## Pt₃Te₃SeS₂ in R3, No. 146
PET-OMat-S (machine-learned potential) results
volume: 22.6 Å³/atom

## Ti₄TaMo₂Al₉ in Pmmm, No. 47
MACE-MPA-0 (machine-learned potential) results
volume: 15.7 Å³/atom

## BaPbTiSnO6 in F-43m
PBE+U results
volume: 13.6 Å³/atom

## TiNbO₄ in I4̄m2, No. 119
PBE results
volume: 12.6 Å³/atom

## silver gallium oxide (AgGaO₂) in P3m1, No. 156
SevenNet-0 (machine-learned potential) results
volume: 14.2 Å³/atom
lab value: AgGaO2 (Pna21): volume 13.59 Å³/atom (293 K, diffraction)

## hcp titanium
LDA results
volume: 16.2 Å³/atom
lab value: volume 17.66 Å³/atom (diffraction)

## AgTaS₃ in Cmcm, No. 63
PBE results
volume: 18.9 Å³/atom
lab value: volume 18.39 Å³/atom (diffraction)

## MoSTe in P6₃mc, No. 186
PBE+D3(BJ) results
volume: 20.3 Å³/atom

## zinc-blende SiGe in F-43m
rSCAN results
volume: 21.4 Å³/atom

## CsCd₄As₃ in C2/m, No. 12
PBE results
volume: 29.1 Å³/atom
lab value: CsCd4As3 (P4/mmm): volume 27.29 Å³/atom (200 K, diffraction)

## L11 NiCu in R-3m
PBEsol results
volume: 10.8 Å³/atom

## Li₂TaNbO₆ in C2/m, No. 12
PBEsol results
volume: 11.9 Å³/atom

## Nb6AlGa in Pm-3
LDA results
volume: 16.6 Å³/atom

## yttrium indium oxide (YInO₃) in C2/m, No. 12
PBE results
volume: 14.5 Å³/atom
lab value: YInO3 (P63cm): volume 13.86 Å³/atom (diffraction)

## In2GaAsSb2 in Imm2
r²SCAN results
volume: 30.7 Å³/atom

## RuNiAl₂ in P4/mmm, No. 123
PBEsol results
volume: 12.5 Å³/atom

## ordered TiGe₀.₅Si₁.₅ in C2, No. 5
PBEsol results
volume: 14.2 Å³/atom

## MgSnN2 in P3m1
r²SCAN results
volume: 14.0 Å³/atom

## ordered Zn₀.₂₅Cd₀.₇₅O in P4̄3m, No. 215
PBE results
volume: 15.8 Å³/atom

## Hf₂NiCu in Amm2, No. 38
CHGNet 0.3.0 (machine-learned potential) results
remark: doubtful: it relaxed to a cell whose proportions differ from the given one's by over 8%
volume: 16.6 Å³/atom

## LuAP (LuAlO₃) in R3c, No. 161
SevenNet-0 (machine-learned potential) results
volume: 10.3 Å³/atom

## niobium pentoxide (Nb₂O₅) in Pmmn, No. 59
PBE results
volume: 14.3 Å³/atom
lab value: Nb2O5 (C2/c): volume 11.91 Å³/atom (diffraction)

## Ti3WCu4 in I4mm
EAM (force field) results
volume: 14.7 Å³/atom

## Cd₄Mg₄Se₃Te₅ in Pm, No. 6
PBEsol results
volume: 31.2 Å³/atom